Simulation summary

Crystal & Symmetry & System & Theory & Remark & Result & experimental value \\
\hline
Ge4S2SeTe & Pm & - & DFT (LDA) & - & hole effective mass (harmonic mean over directions) 0.221 m0 & - \\
α-GeS & - & -1.2% biaxial strain in the (100) plane & revPBE & - & hole effective mass (harmonic mean over directions) 0.472 m0 & unstrained GeS (orthorhombic layered, Pnma): hole mass 1.59 m_e (along b, 77 K, ARPES) \\
InAuCl4 & C2/m & - & PBE+D3(BJ) & doubtful & hole effective mass (harmonic mean over directions) 3.661 m0 & - \\
Ga2SeS & P3m1 & +3% uniaxial strain along [1-100] & DFT (LDA) & - & hole effective mass (harmonic mean over directions) 0.217 m0 & - \\
MgSn2ZnO4 & P4mm & - & DFT-r2SCAN & - & hole effective mass (harmonic mean over directions) 0.652 m0 & - \\
MgCaNF & I-4m2 & - & mBJ & - & hole effective mass (harmonic mean over directions) 1.010 m0 & - \\
HfSi3O8 & P2 & +1.5% biaxial strain in the (001) plane, other dimensions held & DFT (LDA) & doubtful & hole effective mass (harmonic mean over directions) 2.071 m0 & - \\
WO3 & Cmcm & +4.5% shear strain between [001] and [100] & DFT-r2SCAN & doubtful & hole effective mass (harmonic mean over directions) 1.568 m0 & - \\
GeBi3SbTe7 & P3m1 & - & DFT (LDA) & - & hole effective mass (harmonic mean over directions) 0.142 m0 & - \\
PtTiS2Se2 & P2/m & - & optB88-vdW & doubtful: the gap is so narrow that the bands may be inverted & hole effective mass (harmonic mean over directions) 0.429 m0 & - \\
Al3Ga4As7 & Cm & +2.4% biaxial strain in the (100) plane & DFT (LDA) & - & hole effective mass (harmonic mean over directions) 0.115 m0; ΔE vs. the undeformed cell 12.81 meV atom⁻¹; average of the two in-plane principal stresses (tension taken as positive) 3.682 GPa & - \\
NbKO3 & P4mm & -2.25% uniaxial strain along [110] & DFT-PBEsol & doubtful: two programs disagree under PBEsol & hole effective mass (harmonic mean over directions) 1.489 m0 & - \\
Zn3MgSe4 & Cm & - & DFT-PBE & - & hole effective mass (harmonic mean over directions) 0.324 m0; G_VRH 22.65 GPa; E_Hill 59.45 GPa; Hill-averaged Poisson ratio 0.312; longitudinal wave speed cL in a polycrystal 4.273 km/s & - \\
AlGaInAs3 & Imm2 & - & DFT-PBEsol & - & hole effective mass (harmonic mean over directions) 0.087 m0 & - \\
Au2CaSe4 & I41/a & - & DFT-PBEsol & doubtful: the gap is so narrow that the bands may be inverted & hole effective mass (harmonic mean over directions) 0.864 m0 & - \\
Al3Ga2Sc3N8 & Pm & - & DFT-PBEsol & doubtful & hole effective mass (harmonic mean over directions) 4.980 m0 & - \\
GeSi3O8 & C2 & - & rev-vdW-DF2 & - & hole effective mass (harmonic mean over directions) 2.265 m0 & - \\
SnMnCl6 & R3 & - & DFT (LDA) & doubtful & hole effective mass (harmonic mean over directions) 7.833 m0 & - \\
PbSnCs2I6 & P4/m & - & DFT-PBE & - & hole effective mass (harmonic mean over directions) 0.154 m0 & - \\
CuTaS3 & Pnma & -1.5% uniaxial strain along [001] & GLLB-SC & doubtful & hole effective mass (harmonic mean over directions) 1.016 m0 & - \\
CdMg3O4 & Pm-3m & +2% biaxial strain in the (001) plane, other dimensions held & DFT-PBEsol & doubtful & hole effective mass (harmonic mean over directions) 0.617 m0 & - \\
Ga2YN3 & P21/m & - & DFT (LDA) & - & hole effective mass (harmonic mean over directions) 0.842 m0 & - \\
Zr2PbCaO6 & P4mm & - & DFT-PBEsol & doubtful & hole effective mass (harmonic mean over directions) 1.043 m0 & - \\
Al4P3As & Cm & -3.6% uniaxial strain along [010], other dimensions held & DFT-PBE & - & hole effective mass (harmonic mean over directions) 0.325 m0; ΔE vs. the undeformed cell 13.66 meV atom⁻¹; uniaxial stress σ (positive in tension) -5.738 GPa & - \\